1. Sc2HfInC (space group P4/mmm), +1.5% uniaxial strain along [110], other dimensions held: DFT (PBEsol) (remark: without LO-TO splitting) top optical phonon 552 cm-1
2. rhombohedral LaYBi₂ (space group R3̄m): DFT (PBEsol) density of states within about 0.2 eV of the Fermi level 0.163 states/eV per atom, mean Fermi velocity 6.038 10⁵ m/s, shear modulus (Hill average) 29.93 GPa, Young's modulus (Hill average) 76.22 GPa, elastic constant C11 94.61 GPa, elastic constant C12 29.58 GPa
3. MnIr3 (space group Pm-3m): HSE06 hybrid DFT calculated band gap 0.00 eV
4. rhombohedral RuGe (space group R3̄m): PBEsol+DMFT calculated band gap 0.00 eV; vs measured: RuGe (B20 cubic, P213): band gap 0.15 eV (ceramic, electrical resistivity)